DFT results

| Formula | Symmetry | System | Method | Remark | Result | lab value |
|---|---|---|---|---|---|---|
| BaGeSi3O9 | P-6c2 | - | rigid-ion Morse (force field) | - | elastic constant C44 43.99 GPa; Poisson's ratio (Hill) 0.289; aggregate compressional wave velocity V_P 7.108 km s⁻¹; transverse sound velocity v_t of the polycrystalline aggregate 3.875 km s⁻¹; Θ_D (elastic) 542.2 K | - |
| La2ScAlO6 | R-3 | - | SevenNet-l3i5+D3(BJ) (machine-learned potential) | - | arithmetic mean of the Voigt and Reuss shear moduli 74.84 GPa; polycrystalline Young's modulus (Hill) 196.1 GPa; elastic constant C11 291.3 GPa; elastic constant C12 142.2 GPa; elastic constant C13 100.0 GPa; elastic constant C33 286.4 GPa | - |
| CaMnN2 | P63/mmc | spins alternating (10-10) planes | GGA-PBE | - | ρ_calc 4.707 g/cc; mean NN distance 2.139 angstrom | - |
| ordered Ba0.5Sr0.5PbO3 | P4/mmm | - | GGA-PBEsol | - | heat of formation -1.73 eV/atom | - |
| LaYNb2O8 | P2 | (100) in-plane biaxial strain of +1.5%, no out-of-plane cell relaxation | GGA-PBEsol | - | hole effective mass m_h* harmonically averaged over directions 1.907 m0; ΔE vs. the undeformed cell 5.258 meV/atom; average in-plane normal stress (+ tensile, − compressive) 4.695 GPa | - |
| TaW5N6 | Cm | - | PET-OMat-S (machine-learned potential) | - | arithmetic mean of the Voigt and Reuss shear moduli 147.6 GPa; polycrystalline Young's modulus (Hill) 389.2 GPa | - |
| C | - | sheet, under an in-plane biaxial strain of +2.4% | GGA-PBEsol | - | lowest zone-center optical phonon frequency (negative if imaginary) 875.2 cm^-1 | - |
| LiInSeTe | I2_12_12_1 | (001) in-plane biaxial strain of +1.5%, no out-of-plane cell relaxation | GGA-PBE | - | hole effective mass m_h* harmonically averaged over directions 0.406 m0; ΔE vs. the undeformed cell 2.151 meV/atom; average in-plane normal stress (+ tensile, − compressive) 0.790 GPa | - |
| Mg5ZnO6 | Cm | - | r²SCAN+D3(BJ)-ATM | doubtful: it includes the strain energy of another functional's geometry | heat of formation -2.72 eV/atom | - |
| FePtB2 | Imma | - | PET-OMat-S (machine-learned potential) | - | volume per atom 9.5 Å3/atom | - |
| GaMn | Pm-3m | - | SCAN | not the ground state | magnetic moment 0.00 μB per atom | - |
| CsF | - | sheet | WC | - | CBM depth below vacuum 0.69 eV | - |
| Ta2Mo2CN3 | C2/m | - | MACE-MPA-0 (machine-learned potential) | doubtful: it relaxed to a cell whose proportions differ from the given one's by over 8% | arithmetic mean of the Voigt and Reuss shear moduli 112.1 GPa; polycrystalline Young's modulus (Hill) 297.2 GPa; Poisson's ratio (Hill) 0.326; aggregate compressional wave velocity V_P 6.083 km s⁻¹; transverse sound velocity v_t of the polycrystalline aggregate 3.089 km s⁻¹; Θ_D (elastic) 467.1 K | - |
| TaGeSi | I4mm | +1.5% biaxial strain in the (001) plane, other dimensions held | PET-OMAD-S (machine-learned potential) | - | ΔE vs. the undeformed cell 7.509 meV/atom; average in-plane normal stress (+ tensile, − compressive) 5.135 GPa | - |
| WMo2N3 | P-6m2 | - | GGA-PBEsol | - | unit-cell parameter a 2.848 angstrom; c-axis length 8.539 angstrom; ρ_calc 11.57 g/cc; mean NN distance 2.156 angstrom | - |
| Mo2Rh3 | P-3m1 | - | GGA-PBE | - | DOS near E_F (about ±0.2 eV) 1.275 states/eV per atom | - |
| delafossite AgAlO2 | R-3m | - | GGA-PBEsol | - | lowest zone-center optical phonon frequency (negative if imaginary) 100.0 cm^-1; average high-frequency dielectric constant 5.951; n_∞ (orientational average) 2.439 | - |
| ordered Hf0.75Zr0.25S1.75Se0.25 | Cm | under uniaxial strain of +1.2% in the [010] direction | PBE+D3(BJ) | - | unit-cell parameter a 23.96 angstrom; b lattice parameter 3.665 angstrom; c-axis length 6.254 angstrom; ρ_calc 5.821 g/cc; mean NN distance 2.546 angstrom; shortest Zr–neighbor distance in the first coordination shell 2.543 angstrom | - |
| Ta2ZrMoC2 | P3m1 | - | r2SCAN meta-GGA | - | ρ_calc 11.22 g/cc; mean NN distance 2.192 angstrom; unit-cell parameter a 3.136 angstrom; c-axis length 9.959 angstrom; ⟨d⟩ from the Zr site to its 3 NNs 2.283 angstrom | - |
| InGaNAs | R3m | applied [0001]–[1-100] shear of +1.5% | GGA-PBE | doubtful: the k-mesh, or the interpolation on it, may be too coarse | DOS near E_F (about ±0.2 eV) 0.109 states/eV per atom | - |
| Zn3InAlO6 | R3m | - | DFT-LDA | - | calculated direct band gap 1.348 eV | - |
| Ga2InNSb2 | P3m1 | - | GGA-PBEsol | - | DOS near E_F (about ±0.2 eV) 0.284 states/eV per atom | - |
| WMo2VO8 | Pmm2 | - | GGA-PBE | doubtful: it includes the strain energy of another functional's geometry | heat of formation -1.95 eV/atom | - |
| rock-salt CsH | Fm-3m | - | GGA-PBEsol | - | average high-frequency dielectric constant 3.296; n_∞ (orientational average) 1.815; optical anisotropy Δn (n_e − n_o) 0.000 | refractive index = 1.28 (at 589 nm) |
| ordered Sn0.2Si0.8C | I-4m2 | - | PET-OMat-S (machine-learned potential) | - | heat of formation 0.01 eV/atom | - |
| InAl2P2As | P3m1 | applied [1-100]–[11-20] shear of +3.38% | LAK | - | calculated direct band gap 1.713 eV | - |
| rhombohedral SbI3 | R-3 | (0001) in-plane biaxial strain of +3%, no out-of-plane cell relaxation | PBE+D3(BJ) | - | ε_s 16.3 | unstrained SbI3 (R-3): static permittivity = 9.1 (293 K, at 375 MHz) |
| rock-salt MgS | Fm-3m | at 5 GPa | GGA-PBEsol | - | volume per atom 16.7 Å3/atom | MgS (Fm-3m) at ambient pressure: volume = 17.61 Å³/atom (diffraction) |
| YAl2GaO6 | R3 | - | GGA-PBEsol | - | m_e* 0.37 m0 | - |
| Rb2AuInBr6 | Fm-3m | using the Rb2AuInI6 cell parameters | WC | - | calculated band gap 0.00 eV | - |
| Co2PBr | R3m | - | SevenNet-l3i5 (machine-learned potential) | - | arithmetic mean of the Voigt and Reuss shear moduli 22.68 GPa; polycrystalline Young's modulus (Hill) 62.57 GPa; elastic constant C11 155.6 GPa; elastic constant C12 133.2 GPa; elastic constant C13 29.35 GPa; elastic constant C33 126.4 GPa | - |
| ordered Mg0.5Zn0.5SnO3 | R3 | using the CdZnSn2O6 cell parameters | GGA-PBE | - | calculated direct band gap 1.708 eV | - |